formula & symmetry & system & measured & functional & result \\
\hline
Nd$_{2}$TiO$_{5}$ & P2$_{1}$/c, monoclinic & - & Nd2TiO5 (Pnma): volume = 14.61 Å³/atom (diffraction) & PBEsol & mean atomic volume 14.8 Å3/atom \\
Ag$_{3}$Cu$_{3}$Ta$_{2}$Te$_{8}$ & R3m, rhombohedral & temperature: 300 & - & Boltzmann equation in r²SCAN & r2SCAN BTE lattice thermal conductivity at 300 K, averaged over x, y and z 1.77 W/(m·K); lowest directional κ$_{L}$ at 300 K (r2SCAN, phonon BTE) 1.76 W/(m·K); lattice thermal conductivity anisotropy ratio κ$_{max}$/κ$_{min}$ at 300 K (BTE, r2SCAN) 1.01; average frequency-normalised phonon linewidth at 300 K (Boltzmann transport, r2SCAN) 2.61 %; wave-like tunneling fraction of the lattice thermal conductivity at 300 K from the Boltzmann transport equation with r2SCAN 3.32 % \\
Sr$_{2}$La$_{3}$Nb$_{3}$O$_{14}$ & P2$_{1}$, monoclinic & - & - & r2SCAN & enthalpy of formation -3.38 eV atom⁻¹ \\
Ca2InO(OH)3 & R3m & - & - & HSEsol & net magnetization 0.00 μ_B/atom \\